Calculated properties

Co$_{2}$PtNiSi$_{4}$ [Pm] ((001)-plane biaxial strain: -1.5%) was studied in PBE, where its density of electronic states g(E) within roughly 0.2 eV on either side of the Fermi level equals 0.311 states/eV per atom, its energy relative to the unstrained structure equals 5.860 meV atom⁻¹ and its mean biaxial stress (tension positive) equals -5.012 GPa.

Within PBE, TiCrTe$_{2}$ [P$\bar{3}$m1] is found to have an average volume per atom of 23 Å^3/atom.

Sr2SbTaO6 [P4/mmm] (at 8 GPa) was studied in r2SCAN, where its average volume per atom equals 14 Å^3/atom.

AgAsO$_{3}$ [R3m] was studied in PBE (remark: doubtful: it relaxed to a cell whose proportions differ from the given one's by over 8%), where its CBM effective mass equals 0.37 m0.

B$_{3}$P$_{2}$As [Cmc2$_{1}$] was studied in SevenNet-l3i5 (machine-learned potential), where its Θ$_{D}$ (elastic) equals 672.3 K.

Within PBEsol, AgCd$_{2}$OH$_{3}$ [P4/mmm] is found to have a calculated E$_{gap}$ of 0.0 eV.

Within PBEsol, Y2ScInN4 [P2/m] (-0.5% biaxial strain in the (010) plane) (remark: doubtful) is found to have a low-frequency dielectric constant of 61.

Mg$_{3}$GaAlO$_{6}$ [R3m] (+0.5% uniaxial deformation along [0001]) was studied in r2SCAN, where its calculated minimum direct band gap equals 3.813 eV.

Al$_{8}$N$_{5}$P$_{3}$ [P3m1] was studied in PET-OMat-S (machine-learned potential), where its stiffness matrix element C44 equals 40.18 GPa, its Voigt-Reuss-Hill Poisson ratio ν$_{VRH}$ equals 0.308, its H$_{V}$ (empirical estimate) equals 8.151 GPa, its polycrystalline longitudinal sound velocity equals 8.273 km/s, its shear sound speed (polycrystalline) equals 4.355 km/s and its Θ$_{D}$ (elastic) equals 604.2 K.

Fe$_{5}$Pt$_{3}$Ni$_{4}$ [Pm] ((001)-plane biaxial strain: +1.2%) was studied in PBEsol, where its longest Fe bond length in the first coordination shell equals 2.711 angstrom and its ε$_{zz}$ (z normal to the (001) plane) equals -0.885 %.

Within PBE+U, SrFeF$_{4}$ [Cmc2$_{1}$] is found to have a formation energy from the elements of -3.4 eV atom⁻¹.

Within PBE, cubic ZrAl$_{3}$ (remark: doubtful) is found to have a ⟨v$_{F}$⟩ of 7.056 10⁵ m/s.

Cd$_{3}$Al$_{2}$Sn$_{3}$C$_{2}$ [P$\bar{6}$m2] (under an applied pressure of 3 GPa) was studied in PET-OMat-S (machine-learned potential), where its average volume per atom equals 21 Å^3/atom.

Within PBEsol, rutile SnO$_{2}$ (Imma input geometry) is found to have a stiffness matrix element C44 of 89.93 GPa and an energy difference ΔE vs. the rutile-type polymorph of -0.120 meV atom⁻¹. Experimentally, it has a C44 of 103.1 GPa (single crystal, 300 K).

Fe$_{3}$Co$_{2}$Ni [P4/mmm] ((001)-plane biaxial strain: +3%) was studied in PBE, where its average volume per atom equals 12 Å^3/atom.

CuAu-ordered InGaSb$_{2}$ was studied in LDA, where its relative total energy (P3m1 phase taken as zero) equals -15.42 meV atom⁻¹.